DFT results

| Compound | Space group | Case | Method | Remark | Result | lab value |
|---|---|---|---|---|---|---|
| ordered W0.25Mo0.75S0.75Te1.25 | Cm | - | optB88-vdW | - | hole eff. mass (directional harmonic avg.) 1.960 m₀ | - |
| zirconia (ZrO2) | - | two-dimensional crystal | LDA | - | mean nearest-neighbour (NN) spacing 2.082 Å; thickness between the outermost atoms 1.887 Å; lattice constant a 3.215 Å; mean O-site bond distance (CN = 3) 2.082 Å | - |
| Sr2Pt2Cd | Immm | - | r2SCAN | - | average volume per atom 25.0 A^3/atom | volume 24.86 Å³/atom (293 K, diffraction) |
| wurtzite indium phosphide | P63mc | +1.5% uniaxial strain along [0001] | PBE | - | lowest zone-center optical phonon frequency (negative if imaginary) 53.46 1/cm | - |
| ordered Sn0.5Si0.5C | P3m1 | P3m1 order with 38% unlike pairs | r2SCAN | doubtful: it includes the strain energy of another functional's geometry | energy relative to the P63mc ordering 9.103 meV per atom | - |
| Hf3Si3N8 | R3 | - | B3LYP | - | calculated smallest direct gap 4.426 eV | - |
| SnGe3HfSiN8 | Pm | -0.75% uniaxial strain along [100] | PBE | - | lattice constant a 8.113 Å; b-axis lattice constant 3.197 Å; c 8.440 Å; mass density 5.669 g/cm³; mean nearest-neighbour (NN) spacing 1.863 Å; minimum first-shell distance around Ge 1.850 Å | - |
| willemite-II Si3N4 | I-43d | at 12 GPa | PBE0@PBE | - | calculated smallest direct gap 6.574 eV | Si3N4 (Fd-3m) at ambient pressure: band gap 5.05 eV |
| InGaAs2 | Cm | -3% biaxial strain in the (001) plane | PET-MAD-S 1.6 (machine-learned potential) | - | E_strain 17.81 meV per atom; half-trace of the in-plane stress tensor (compression negative) -3.824 GPa | - |
| Ti3Ta3Al2C4 | P-3m1 | - | rSCAN | doubtful: it includes the strain energy of another functional's geometry | formation energy from the elements -0.85 eV per atom | - |
| InAl2P3 | P3m1 | at 2 GPa | HSE06 | - | calculated VBM–CBM gap 1.94 eV | - |
| ordered PbS0.4Se0.6 | R-3m | - | LDA | doubtful: the gap is so narrow that the bands may be inverted | hole eff. mass (directional harmonic avg.) 0.086 m₀ | - |
| SnZrO3 | Pm-3m | started as Pm-3m | r2SCAN | - | formation energy from the elements -2.52 eV per atom | - |
| LiAlSe2 | Pna21 | - | WC | - | effective mass of electrons 0.25 m₀ | - |
| MgNi3O4 | R-3m | -2.4% biaxial strain in the (11-20) plane | PBEsol | - | average volume per atom 8.6 A^3/atom | - |
| ordered In0.5Ga0.5N | P3m1 | - | PBEsol | doubtful: it includes the strain energy of another functional's geometry | formation energy from the elements -0.20 eV per atom | - |
| GaTe | - | sheet | HSE06@PBE | - | ionisation energy 5.67 eV | - |
| ordered W0.5Mo0.5S2 | - | two-dimensional crystal, -1.5% biaxial strain in its plane | TPSS | - | ionisation energy 5.81 eV | - |
| AlB4P5 | R3m | - | PBE | - | average volume per atom 13.3 A^3/atom | - |
| MnFe4Co2 | Fmm2 | - | LDA | - | average DOS within approximately ±0.2 eV of the Fermi level 1.130 states/eV per atom; spin polarization near the Fermi level -11.69 %; highest spin magnetic moment among all atomic sites 2.587 Bohr magnetons | - |
| manganese (Mn) | Fm-3m | - | r2SCAN | - | DOS at E_F 1.327 states/eV per atom; mean Fermi speed 4.328 10⁵ m/s | - |
| magnesium arsenide (Mg3As2) | Pn-3m | +1.6% biaxial strain in the (001) plane | PET-OMat-S+D3(BJ) (machine-learned potential) | - | lowest zone-center optical phonon frequency (negative if imaginary) -61.23 1/cm | - |
| Fe2CoPd | P4/mmm | - | PBEsol | - | total magnetic moment per atom 1.89 μB/atom | - |
| AsSe | Fm-3m | on the lattice of AsTe | LDA | doubtful | average DOS within approximately ±0.2 eV of the Fermi level 0.729 states/eV per atom; mean Fermi speed 11.74 10⁵ m/s | - |